Crystal, Symmetry, Case, Functional, Remark, Volume [Å³/atom], experiment
TaNbP2, Imm2, -, SevenNet-0+D3(BJ) (machine-learned potential), -, 15.6, -
VZrCN, P3m1, -, SevenNet-0 (machine-learned potential), -, 11.1, -
ZnTe, F-43m, +2.4% biaxial strain in the (001) plane, DFT (LDA), -, 27.5, unstrained ZnTe (F-43m): volume 28.08 Å³/atom (diffraction)
HfN5Ti2V2, No. 160, -0.8% biaxial strain in the (0001) plane, GFN1-xTB (tight binding), doubtful: it relaxed to a cell whose proportions differ from the given one's by over 8%, 8.7, -